Computed values

| Crystal | Symmetry | Case | Method | Remark | Result | experimental value |
|---|---|---|---|---|---|---|
| NaHg2InTe4 | I-42m, No. 121 | - | r²SCAN+rVV10 | - | mean atomic volume 36.1 Å³/atom | - |
| InAl3Sb4 | I-42m | - | r²SCAN | - | formation energy from the elements -0.26 eV atom⁻¹ | - |
| cadmium tin arsenide | Cmmm, No. 65 | - | r²SCAN+rVV10 | - | density 5.34 g/cm³; decomposition energy (negative if stable) 82 meV atom⁻¹; cohesive energy per atom 2.83 eV atom⁻¹; DOS at EF 0.01 per eV per atom | CdSnAs2 (chalcopyrite, I-42d): density 5.72 g/cm³ |
| Li5Ag4AuSc6In4O20 | C2/m | - | r²SCAN | - | compression modulus 116 GPa | - |
| BaMg3GeN4 | I4/m, No. 87 | - | DD-r²SCANH with spin-orbit coupling | - | DD-r²SCANH direct–fundamental gap difference Eg,dir − Eg 0.00 eV | - |
| Li3FeAl2O6 | C2/m, No. 12 | - | r²SCAN+U | - | calculated smallest valence-to-conduction band separation at the same k-point 2.77 eV | - |
| SmThGe2 | Cmcm, No. 63 | - | r²SCAN | - | mean atomic volume 26.4 Å³/atom | - |
| CsRb2K(TeO3)2 | P-3, No. 147 | - | r²SCAN+rVV10 | - | energy separation to the next conduction band at the CBM 0.91 eV; closest approach in energy of the top valence band to the next lower band around the VBM 0.33 eV; lowest hole effective mass in any crystal direction 1.09 m₀; largest principal effective mass of holes 2.31 m₀; magnitude of the exchange splitting of the valence band edge 0.00 eV; VB1–VB2 splitting at the VBM 0.53 eV | - |
| Cd3I5 | C2/m, No. 12 | - | r²SCAN+rVV10 | - | formation energy from the elements -0.64 eV atom⁻¹ | - |
| CuScTiSe2S2(001) slab | P4_122, No. 91 | - | r²SCAN | - | γ_surf 0.53 J m-2 | - |
| YCoSi2 | P63/mmc | - | r²SCAN | - | formation energy from the elements -0.77 eV atom⁻¹ | - |
| lead aluminate | Ama2, No. 40 | - | r²SCAN | - | formation energy from the elements -2.73 eV atom⁻¹ | - |
| HfTa3Ge4Sb3Te | P4mm | - | r²SCAN | - | mean atomic volume 19.6 Å³/atom | - |
| AgMo6Te6 | C2/m | - | r²SCAN+D4 | - | formation energy from the elements -0.25 eV atom⁻¹ | - |
| MgMoN2 | P63/mmc | (0001) surface | r²SCAN | may be polar | γ_surf 3.79 J m-2 | - |
| SrCu2SiO4 | I-42m | - | r²SCAN | - | density 5.35 g/cm³; decomposition energy (negative if stable) 171 meV atom⁻¹; cohesive energy per atom 5.27 eV atom⁻¹ | - |
| Ni8Al2P | I4/mmm, No. 139 | - | r²SCAN | - | magnetic moment per atom 0.00 μ_B/atom | - |
| W9Re2N18 | P-62m | - | r²SCAN | - | density 12.60 g/cm³; decomposition energy (negative if stable) 99 meV atom⁻¹; cohesive energy per atom 6.31 eV atom⁻¹; DOS at EF 0.17 per eV per atom | - |
| CdI2-type GeI2 | P-3m1 | - | HSE | - | calculated smallest valence-to-conduction band separation at the same k-point 2.61 eV | band gap 2.59 eV (optical measurement) |
| MoO3 | P212121 | - | HSE | - | calculated smallest valence-to-conduction band separation at the same k-point 4.06 eV | MoO3 (orthorhombic alpha-MoO3, Pnma): smallest direct gap 3.2 eV (nanostructure, diffuse reflectance spectroscopy) |
| Sr2BeAs2 | Ibam, No. 72 | - | DD-RSH-CAM with spin-orbit coupling | - | offset of the lowest direct gap above the band gap calculated with DD-RSH-CAM 0.21 eV | - |
| dibarium nitride | Fd-3m, No. 227 | - | r²SCAN+rVV10 | - | magnetic moment per atom 0.00 μ_B/atom | - |
| BeHfTe | P6_3/mmc, No. 194 | - | r²SCAN+rVV10 | - | density 8.34 g/cm³; cohesive energy per atom 4.85 eV atom⁻¹; DOS at EF 0.353 per eV per atom | - |
| Mg2ScO2(BO3) | Pbam | - | QSGW | - | calculated bandgap energy 9.58 eV | - |
| Li2Ca2ZnGeAs4 | C2/m, No. 12 | - | r²SCAN | - | magnetic moment per atom 0.00 μ_B/atom | - |
| Ca5Mn2N6 | Pm, No. 6 | - | r²SCAN | - | density 3.00 g/cm³; decomposition energy (negative if stable) 142 meV atom⁻¹; cohesive energy per atom 4.38 eV atom⁻¹ | - |
| MgCdIn2As2Te2 | Pmn2_1, No. 31 | - | HSE | - | calculated bandgap energy 1.04 eV | - |
| Sr2HfZrS6 | P2_1/c, No. 14 | - | r²SCAN | - | compression modulus 77 GPa | - |
| Dy2Ge3O9 | P-1, No. 2 | - | derived from a search for surface states (r²SCAN) | 4f levels left out | surface band gap as a percentage of the bulk gap at the semi-local level 86 % | - |
| WMo3Te8 | P6_3/mmc, No. 194 | - | r²SCAN+rVV10 | - | compression modulus 40 GPa | - |
| WMoO6 | Pmn2_1, No. 31 | - | G₀W₀@r²SCAN | - | calculated G0W0 band gap 3.00 eV | - |
| FeSiP6(22-1) slab | C2/m, No. 12 | no spin | r²SCAN | - | γ_surf 1.15 J m-2 | - |